compound & space group & system & functional & remark & result & observed \\
\hline
L12 Pt3Ga & Pm-3m & +3% uniaxial strain along [001] & MACE-MPA-0 (machine-learned potential) & - & atomic volume 15 Å³ per atom & unstrained Pt3Ga (P4/mbm): volume = 14.76 Å³/atom (diffraction) \\
SnGe$_{2}$Si$_{3}$N$_{8}$ & Pm, No. 6 & -2.4% equibiaxial strain in (001) & MACE-MPA-0 (machine-learned potential) & - & E(ε) − E(0) 12.68 meV/atom; avg. in-plane stress (+ = tension) -7.196 GPa & - \\
MoNbRu$_{2}$ & I4/mmm, No. 139 & - & DFT (PBE) & - & electronic DOS in a window of about ±0.2 eV centered on the Fermi energy 1.208 states/eV per atom; mean Fermi velocity ⟨v$_{F}$⟩ 4.547 10⁵ m/s & - \\
W$_{2}$SeTe$_{3}$ & P3m1, No. 156 & +1.2% [11$\bar{2}$0] uniaxial strain & r2SCAN meta-GGA & - & calculated smallest direct gap 0.860 eV & - \\
TiMg & P4/mmm, No. 123 & - & DFT (PBE) & - & electronic DOS in a window of about ±0.2 eV centered on the Fermi energy 1.006 states/eV per atom; mean Fermi velocity ⟨v$_{F}$⟩ 3.203 10⁵ m/s; near-E$_{F}$ spin polarization 6.29 %; largest local magnetic moment (spin contribution) 0.958 μ_B; energy relative to the CuPt-type phase 13.13 meV/atom & - \\
GeBi$_{2}$Te$_{4}$ & - & 2D form & WC & - & lowest zone-centre optic mode frequency (negative when imaginary) 29.11 cm⁻¹ & - \\
SnSi$_{3}$O$_{8}$ & C2/m, No. 12 & -3% [010] uniaxial strain & HSE06@PBE & - & calculated band gap 5.7 eV & - \\
SnGe2SiO8 & Cmm2 & -2% biaxial strain in the (001) plane & vdW-DF-cx & - & calculated band gap 1.4 eV & - \\
B2 AuCd & Pm$\bar{3}$m, No. 221 & +0.5% equibiaxial strain in (110) & DFT (PBEsol) & - & electronic DOS in a window of about ±0.2 eV centered on the Fermi energy 0.243 states/eV per atom; mean Fermi velocity ⟨v$_{F}$⟩ 15.15 10⁵ m/s; E(ε) − E(0) 0.386 meV/atom; avg. in-plane stress (+ = tension) 0.827 GPa & - \\
GeSiN$_{2}$O & Cm, No. 8 & +2.4% [001] uniaxial strain & PET-OMAD-S (machine-learned potential) & - & atomic volume 13 Å³ per atom & - \\
AgAuBr$_{2}$ & P3m1, No. 156 & - & PBE+D3(BJ) & - & formation energy per atom -0.2 eV/atom & - \\
BaAg$_{2}$GeS$_{4}$ & I$\bar{4}$2m, No. 121 & +3% equibiaxial strain in (001) & DFT (PBEsol) & doubtful: the gap is so narrow that the bands may be inverted & conduction-band effective mass 0.19 m₀ & - \\
PbHgS$_{2}$ & R$\bar{3}$m, No. 166 & - & DFT (PBE) & without LO-TO splitting & maximum zone-center phonon frequency (no LO-TO splitting) 220 cm⁻¹ & - \\
HfWN$_{2}$ & P$\bar{6}$, No. 174 & - & r2SCAN meta-GGA & - & density ρ 14.08 g/cm³; average nearest-neighbor distance 2.092 Å; unit cell dimension a 5.229 Å; lattice parameter c 5.832 Å; average distance from the W site to its first coordination shell 2.114 Å & - \\
Mn$_{2}$SbAs & P$\bar{6}$m2, No. 187 & - & SevenNet-l3i5 (machine-learned potential) & - & atomic volume 18 Å³ per atom & - \\
MoSTe & P$\bar{3}$m1, No. 164 & - & PBE+D3(BJ) & - & formation energy per atom -0.6 eV/atom & - \\